- scheelite-type CaMoO4 [I41/a], -2% biaxial strain in the (001) plane: SCAN theoretical VBM–CBM gap 3.7 eV; vs experiment: unstrained CaMoO4 (I41/a): band gap 4.76 eV (single crystal, optical absorption edge)